When tetragonal Cu2CdGeSe4 (-1.2% [110] uniaxial strain) is calculated with MACE-MPA-0 (machine-learned potential), the volume per atom is 23.9 Å3/atom.
We ran DFT-LDA on cubic Xe [No. 225] and found that its ΔE vs. HCP is 0.03 meV/atom.
We ran SCAN on orthorhombic ScZrNO2 [No. 74] and found that its volume per atom is 12.4 Å3/atom.
When palmierite-type Ba3V2O8 is calculated with SCAN+rVV10, the calculated lowest direct bandgap is 4.411 eV. Experimentally, it has a band gap of 3.8 eV (powder, diffuse reflectance).
When BaCdO2 [P4/nmm] is calculated with DFT (PBEsol), the calculated E_gap is 0.94 eV.
We ran OFR2 on hexagonal LaCdGa [No. 194] (remark: doubtful: it includes the strain energy of another functional's geometry) and found that its E_f is -0.54 eV/atom.
When trigonal MoW2Se4Te2 [No. 156] is calculated with PBEsol+DMFT, the highest long-lived on-site d-electron moment in the paramagnetic (PM) phase is 0.062 μB and the max. instantaneous d moment is 1.765 μB.
When monoclinic ScO2 [No. 12] (-1.2% biaxial strain parallel to (001)) is calculated with r2SCAN meta-GGA (remark: doubtful), the hole effective mass mh* harmonically averaged over directions is 2.388 m0.
We ran HSE06 hybrid DFT on MgB4 [Pnma] (+1.2% biaxial strain in the (100) plane) and found that its volume per atom is 9.0 Å3/atom. Experiment gives unstrained MgB4 (Pnma) a volume of 9.04 Å³/atom (diffraction).
When epsilon-Ti2N (-1.5% [001] uniaxial strain) is calculated with DFT (PBEsol), the volume per atom is 11.9 Å3/atom. Measurements on unstrained Ti2N (P42/mnm) find a volume of 12.37 Å³/atom (diffraction).
When orthorhombic Cs2HfO3 [No. 63] is calculated with r2SCAN+D3(BJ), the E_f is -2.74 eV/atom.
When rhombohedral VPt2S6 [No. 148] (FM spin arrangement) is calculated with HISS (remark: doubtful: the run may have ended in a false, metastable or unconverged electronic or spin state), the magnetization M is 0.20 μB per atom.